DFT results

## PbZn4Se5 (I-4m2)
HSE06 hybrid DFT results
computed electronic band gap: 1.70 eV

## C5H6N2O4 (P-1, No. 2)
DD-RSH-CAM results
computed electronic band gap: 7.56 eV

## α-nitrogen (N)
DD-PBE0 results
computed smallest direct gap: 14.79 eV
experiment: N2 (Pa-3): optical gap = 8.5 eV (film, 6 K, VUV absorption)

## scandium cobalt germanide Sc5Co4Ge (P4/mmm, No. 123), on the lattice of Sc5Co4Sn
PBEsol+DMFT results
maximum PM-phase persistent d-shell moment: 0.248 Bohr magnetons
largest instantaneous d-shell magnetic moment: 1.442 Bohr magnetons
ratio of the quasiparticle effective mass to the band mass: 1.329

## Ta2Al3 intermetallic (Cmcm, No. 63), at 20 GPa
DFT (PBEsol) results
atomic volume: 14.6 A^3/atom

## beryllium zinc telluride BeZnTe2 (P-4m2, No. 115), +0.75% biaxial strain in the (001) plane
HSE06@PBE results
computed electronic band gap: 2.46 eV

## CsPO2 (P3121, No. 152)
revM06 results
computed smallest direct gap: 6.379 eV

## MnCr2SnSe6 (R3)
DFT (PBEsol) results
computed electronic band gap: 0.00 eV

## Au5Sn (R32), -1.5% biaxial strain in the (0001) plane
optB88-vdW results
remark: doubtful: the k-mesh, or the interpolation on it, may be too coarse
density of electronic states g(E) within roughly 0.2 eV on either side of the Fermi level: 0.267 states/eV per atom

## TiVMn4 intermetallic (P-3m1, No. 164)
HSE03 results
computed electronic band gap: 0.00 eV

## Zr2RuGe2 (P4/mbm), +1% uniaxial strain along [110]
r2SCAN meta-GGA results
density of electronic states g(E) within roughly 0.2 eV on either side of the Fermi level: 0.318 states/eV per atom
ΔE vs. the undeformed cell: 1.401 meV atom⁻¹
σ (uniaxial, tension positive): 2.549 GPa

## magnesium bismuth oxide MgBi2O6 (P42/mnm, No. 136), +3% uniaxial strain along [110]
DFT-LDA results
atomic volume: 13.2 A^3/atom

## BaSrLaRuO6 (F-43m, No. 216)
r2SCAN meta-GGA results
remark: not the ground state
ΔHf: -2.59 eV per atom

## rubidium cadmium titanium oxide Rb2CdTiO4 (I-4, No. 82), on the lattice of K2CdTiO4
DFT (PBEsol) results
elastic tensor component C11: 120.3 GPa
elastic tensor component C12: 64.79 GPa
elastic tensor component C13: 64.76 GPa
elastic tensor component C33: 49.55 GPa
elastic tensor component C44: 16.02 GPa

## C38H22 (P21/c), at 0.5 GPa
PBEsol+D3 results
hole conductivity effective mass (directional harmonic mean): 3.014 m₀

## SrSbS4 (P-1, No. 2), +3% biaxial strain in the (001) plane
r2SCAN meta-GGA results
largest S–ligand distance in the first coordination shell: 2.974 Å
lattice strain perpendicular to the (001) planes: -1.988 %

## MnPd5Si (P4/mmm)
DFT-LDA results
net spin moment: 0.56 Bohr magnetons per atom

## Mn5Fe3 (Cmmm)
DFT (PBEsol) results
ΔHf: 0.00 eV per atom

## PuSe (Pm-3m)
optB86b-vdW results
net spin moment: 2.97 Bohr magnetons per atom

## ruthenium cobalt nickel silicide RuCo2Ni2Si10 (R3m, No. 160), at 12 GPa
DFT (PBEsol) results
computed electronic band gap: 0.00 eV

## Co3Cu2 intermetallic (R-3m, No. 166)
HISS results
net spin moment: 1.13 Bohr magnetons per atom

## chromium silver selenide Cr3AgSe8 (C2/m, No. 12), spins alternating (010) planes
HSE06 hybrid DFT results
highest spin moment of any atom: 3.221 Bohr magnetons

## Pt4Ag3Sn intermetallic (I4/mmm, No. 139), +2.4% biaxial strain in the (110) plane
HSE06 hybrid DFT results
remark: doubtful: the k-mesh, or the interpolation on it, may be too coarse
density of electronic states g(E) within roughly 0.2 eV on either side of the Fermi level: 0.323 states/eV per atom

## yttrium copper selenide Y3CuSe6 (P-1, No. 2), +3% uniaxial strain along [001], other dimensions held
HISS results
remark: doubtful
computed electronic band gap: 0.37 eV